Simulation summary

monoclinic Ti6C3N2 in C2/m was studied in vdW-DF2, where its cell volume per atom equals 11.4 Å3/atom.
trigonal TiWAu in P-3m1 was studied in r²SCAN, where its cell volume per atom equals 16.3 Å3/atom.
trigonal In5AlP4As2 in P3m1 was studied in GGA-PBEsol, where its cell volume per atom equals 25.7 Å3/atom.
Within PET-OMAD-S (machine-learned potential), rhombohedral ordered In0.4Al0.6Sb0.8As0.2 in R3m is found to have a cell volume per atom of 29.9 Å3/atom.
1T-PdSe2 was studied in GGA-PBEsol, where its cell volume per atom equals 19.2 Å3/atom. Measurements on PdSe2 (Pbca) find a volume of 21.20 Å³/atom (diffraction).
tetragonal ordered Mg0.5Zn0.5Te in P-4m2 (2/2 superlattice) was studied in rMS-RPBEl, where its cell volume per atom equals 31.9 Å3/atom.
BaSr3Mg2As2P2 in Cm was studied in r²SCAN, where its cell volume per atom equals 28.9 Å3/atom.
monoclinic Co2NiSi3P6 in C2 (at p = 8 GPa) was studied in BEEF-vdW, where its cell volume per atom equals 15.8 Å3/atom.
Be3HgS3Se in R3m was studied in r²SCAN, where its cell volume per atom equals 17.5 Å3/atom.
Within WC, rhombohedral Na4ZnAs2 in R-3m is found to have a cell volume per atom of 26.8 Å3/atom.
ScBiO3 in Cc was studied in PBE0, where its cell volume per atom equals 13.8 Å3/atom. Measurements on ScBiO3 (C2) find a volume of 13.73 Å³/atom (diffraction).
orthorhombic ZnSn3O4 in Pmm2 was studied in LDA, where its cell volume per atom equals 16.6 Å3/atom.
Within GGA-PBEsol, orthorhombic BaTeSeS in Pmm2 is found to have a cell volume per atom of 28.8 Å3/atom.
Within HSE06, orthorhombic Ga5AlP4Sb2 in Pmm2 ((001) biaxial strain, ε = -1.5%) is found to have a cell volume per atom of 22.6 Å3/atom.
Within PET-OMAD-S+D3(BJ) (machine-learned potential), cubic Na3SbSe4 is found to have a cell volume per atom of 23.3 Å3/atom. When it is measured, the volume is 26.38 Å³/atom (diffraction).
CaIrO3-type MgSiO3 (+2% [010] uniaxial strain) was studied in GGA-PBEsol, where its cell volume per atom equals 8.3 Å3/atom. Measurements on unstrained MgSiO3 (Pbca) find a volume of 10.43 Å³/atom (diffraction).
Within EAM (force field), TaAu in P4/nmm (-1.2% uniaxial strain along [100]) is found to have a cell volume per atom of 17.5 Å3/atom.
Within GGA-PBEsol, trigonal LuAl2Si2 in P-3m1 ((0001) biaxial strain, ε = +0.8%) is found to have a cell volume per atom of 19.1 Å3/atom.
Within PET-OMat-S (machine-learned potential), rhombohedral Zn3In in R-3m is found to have a cell volume per atom of 18.5 Å3/atom.
FeGa3 in P42/mnm was studied in MACE-MPA-0 (machine-learned potential), where its cell volume per atom equals 15.8 Å3/atom. Experiment gives FeGa3 (P42/mnm) a volume of 16.07 Å³/atom (diffraction).
monoclinic Mg2Zn4S2Te3Se in C2 was studied in GGA-PBEsol, where its cell volume per atom equals 25.2 Å3/atom.
Within r²SCAN, rhombohedral Zr3N2 in R-3m (at p = 4.5 GPa) is found to have a cell volume per atom of 14.2 Å3/atom.
Within SCAN+rVV10, tetragonal VNi2Zn in P4/mmm is found to have a cell volume per atom of 11.4 Å3/atom.
Within r²SCAN, orthorhombic Mo2B3 in Imm2 is found to have a cell volume per atom of 9.7 Å3/atom.